{"compound": "wurtzite CdS", "method": "mBJ", "calculated Eg (direct) [eV]": 2.653, "measured": "band gap = 2.58 eV (at 1.3 K)"}
{"compound": "tetragonal Ba2ZrPbO6", "space_group": "P4/mmm, no. 123", "system": "under biaxial strain of +1.2% in the (001) plane", "method": "SevenNet-l3i5 (machine-learned potential)", "remark": "without LO-TO splitting", "highest-frequency Γ mode without LO–TO splitting [cm^-1]": 653}
{"compound": "orthorhombic Pt3Cd3Al2", "space_group": "Pmm2, no. 25", "method": "GGA-PBEsol", "formation energy per atom [eV/atom]": -0.3}
{"compound": "rhombohedral LaCu3S3", "space_group": "R-3, no. 148", "method": "GGA-PBEsol", "mass per unit volume [g cm⁻³]": 5.574, "mean nearest-neighbour distance [Å]": 2.389, "lattice parameter a [Å]": 6.672, "cell length c [Å]": 19.74, "La-site bond length averaged over the 6 nearest neighbours [Å]": 2.849}
{"compound": "tetragonal SrPbTi2O6", "space_group": "I4mm, no. 107", "system": "uniaxially strained by -1.5% along [100]", "method": "PET-MAD-S 1.6+D3(BJ) (machine-learned potential)", "energy difference ΔE with respect to the unstrained lattice [meV/atom]": 2.115, "uniaxial stress (tension positive) [GPa]": -3.767}
{"compound": "monoclinic Ge2Bi2SeTe4", "space_group": "Cm, no. 8", "system": "(001) biaxial strain, ε∥ = +3%, ε⊥ = 0", "method": "HSE06@PBE", "remark": "doubtful: the k-points may have missed a band edge, or a crossing of bands", "calculated VBM–CBM gap [eV]": 0.5}
{"compound": "monoclinic ordered Li2HgSi0.5Ge0.5O4", "space_group": "Pm, no. 6", "method": "GGA-PBEsol", "remark": "doubtful", "hole conductivity effective mass (directional harmonic mean) [mₑ]": 1.410}
{"compound": "1T-PtTe2", "method": "r2SCAN+rVV10", "frequency of the lowest Γ-point optical mode (negative values denote imaginary frequencies) [cm^-1]": 107.4}
{"compound": "monoclinic RuO4", "space_group": "C2/c, no. 15", "system": "at p = 4 GPa", "method": "r2SCAN+D3(BJ)", "lattice parameter a [Å]": 8.743, "b lattice parameter [Å]": 4.087, "cell length c [Å]": 7.890, "mass per unit volume [g cm⁻³]": 4.354, "mean nearest-neighbour distance [Å]": 1.686, "shortest center-to-vertex distance in the O coordination polyhedron [Å]": 1.686, "measured": "RuO4 (monoclinic, C2/c) at ambient pressure: density = 3.29 g/cm³ (relative density)"}
{"compound": "orthorhombic ordered Sn1.5Si1.5Ge2C", "space_group": "Pmm2, no. 25", "system": "under biaxial strain of +1% in the (100) plane", "method": "GGA-PBEsol", "volume per atom [Å³ per atom]": 20}
{"compound": "monoclinic SiGe2N4", "space_group": "P21/m, no. 11", "system": "+4.5% shear, axes [001] and [010]", "method": "HSE06@PBE", "calculated VBM–CBM gap [eV]": 4.2}
{"compound": "rhombohedral ordered AlP0.5Sb0.5", "space_group": "R3m, no. 160", "system": "at p = 4 GPa", "method": "SevenNet-l3i5+D3(BJ) (machine-learned potential)", "frequency of the lowest Γ-point optical mode (negative values denote imaginary frequencies) [cm^-1]": 63.62}